Calculated properties

DFT-PBEsol gives Co6NbTa in P-6m2, no. 187 (+1.2% uniaxial strain along [1-100]) a mean transverse strain of -0.317 %.

RPBE predicts that strontium titanium trioxide in Imma, no. 74 (-1% uniaxial strain along [100]) has a theoretical smallest direct gap of 1.779 eV. Experimentally, unstrained SrTiO3 (cubic perovskite) has a smallest direct gap of 3.75 eV (298 K, Gamma-Gamma).

SevenNet-0 (machine-learned potential) gives lead(II) zirconate in Pnma, no. 62 an energy relative to the Pm-3m structure of -50.42 meV/atom.

HSE06@PBE gives O5SbTa in I4mm, no. 107 a theoretical band gap of 3.81 eV.

MACE-MPA-0 (machine-learned potential) predicts that TiWTe8 in P422 has a lowest optical phonon at the zone centre (negative if imaginary) of -47.36 cm⁻¹.

DFT-PBE predicts that niobium monophosphide in Fm-3m, no. 225 has an elastic constant C44 of 43.34 GPa, a Poisson's ratio (Hill average) of 0.300, a longitudinal speed of sound in a polycrystal of 6.622 km/s, a transverse speed of sound in a polycrystal of 3.540 km/s and an elastic Debye temperature of 464.4 K.

DFT-PBE predicts that TaRuCoAl in P4mm (at 6 GPa) has a density of states within about 0.2 eV of the Fermi level of 0.567 states/eV per atom and a mean Fermi velocity of 3.377 10⁵ m/s.

DFT-r2SCAN predicts that W2MoO9 in Cmmm (-4.5% biaxial strain in the (010) plane) (remark: doubtful) has a hole mass (harmonic mean over directions) of 1.819 m_e.

DFT-PBEsol gives CoCu3 in Cmmm, no. 65 a volume of 11.2 Å³/atom.

DFT-PBEsol gives a freestanding sheet of SSe3W2 a hole mass (harmonic mean over directions) of 0.443 m_e.

DFT-PBEsol predicts that KMnSb in P4/nmm, no. 129 has a theoretical band gap of 0.59 eV.

SevenNet-0 (machine-learned potential) predicts that lithium gallium diselenide in R3m, no. 160 has a volume of 24.2 Å³/atom. When LiGaSe2 (Pna21) is measured, the volume is 22.98 Å³/atom (diffraction).

PBE+SOC predicts that TiAsCl in P3m1 (-1% biaxial strain in the (0001) plane) has a theoretical smallest direct gap of 0.729 eV.

HSE03 gives Ca2TiMnO6 in P4/mmm (remark: not the ground state) a net moment of 0.30 μB/atom.

DFT-PBEsol predicts that SiTeH2 in P4/mmm has an energy of formation of 0.22 eV/atom.

rev-vdW-DF2 predicts that C3PbSi3Sn in P3m1, no. 156 (+1.5% uniaxial strain along [11-20]) (remark: doubtful: the cells may differ in a second way, such as a distortion that only some of them made, so their differences needn't come from the stated change) has a lattice constant c of 28.38 Å, a density of 5.924 g/cm³ and a mean transverse strain of -0.564 %.

PBE+U gives Cu3Li4NbO8 in C2/m, no. 12 a theoretical band gap of 0.00 eV.

DFT-PBE predicts that Al2PSb in R3m, no. 160 (-1% biaxial strain in the (0001) plane) (remark: without LO-TO splitting) has a top optical phonon of 408 cm-1.

optB88-vdW gives barium manganese trioxide in R3m, no. 160 (+1.5% biaxial strain in the (0001) plane) a net moment of 0.20 μB/atom.

MACE-MPA-0+D3(BJ) (machine-learned potential) predicts that wurtzite GaSb in P63mc (-0.5% uniaxial strain along [0001]) has a lowest optical phonon at the zone centre (negative if imaginary) of 44.76 cm⁻¹.

DFT (LDA) gives Al6AsP5 in P-4m2, no. 115 a mean electron mass of 0.31 m_e.

DFT (LDA) predicts that PTaO4 in Cmmm has a volume of 9.3 Å³/atom.

PBE0 predicts that Al3NP2 in C222, no. 21 (+2% uniaxial strain along [100]) (remark: doubtful: the step to a band edge, which was taken from another method's bands, may not hold here) has a theoretical band gap of 1.55 eV.

rVV10 gives InLiS in Pma2, no. 28 a density of 3.854 g/cm³, a mean distance to the nearest neighbour of 2.626 Å, a lattice constant a of 7.530 Å, a lattice constant b of 3.516 Å, a lattice constant c of 10.01 Å and a mean distance from the Li site to its 2 nearest neighbours of 2.555 Å.

GLLB-SC predicts that Ge2SSe in Pmn21 (-1.5% biaxial strain in the (010) plane) has a theoretical smallest direct gap of 1.363 eV. Measurements on unstrained Ge2SSe (alloy, Pnma) find a smallest direct gap of 1.38 eV (polarised absorption and photoreflectance).

Stillinger-Weber (force field) gives a freestanding sheet of molybdenum(IV) selenide (+1% biaxial strain in its plane) a lowest optical phonon at the zone centre (negative if imaginary) of 166.6 cm⁻¹.

PET-OMat-S (machine-learned potential) predicts that Fe2Ni3 in P-3m1, no. 164 has a lowest optical phonon at the zone centre (negative if imaginary) of -37.61 cm⁻¹.

DFT-PBE predicts that Ga3InP3Sb in Pmm2, no. 25 (-2.4% uniaxial strain along [100]) has a lattice constant a of 3.964 Å, a lattice constant b of 8.262 Å, a lattice constant c of 5.822 Å, a density of 4.691 g/cm³, a mean distance to the nearest neighbour of 2.454 Å and a shortest distance from P to its first shell of neighbours of 2.392 Å.

HSE06@PBE gives gallium monoarsenide (-3% uniaxial strain along [001], other dimensions held) a theoretical band gap of 0.91 eV. Experiment gives unstrained GaAs (sphalerite, F-43m) a band gap of 1.42 eV (298 K).

SevenNet-l3i5 (machine-learned potential) predicts that AsB2Sb in R3m, no. 160 has a volume of 16.0 Å³/atom.

HSE06+D3(BJ)-ATM predicts that Al5AsIn2P2Sb4 in Cm, no. 8 has a theoretical smallest direct gap of 1.302 eV.

MACE-MPA-0 (machine-learned potential) gives Ba4OSe3 in Pm-3m, no. 221 (remark: without LO-TO splitting) a top optical phonon of 136 cm-1.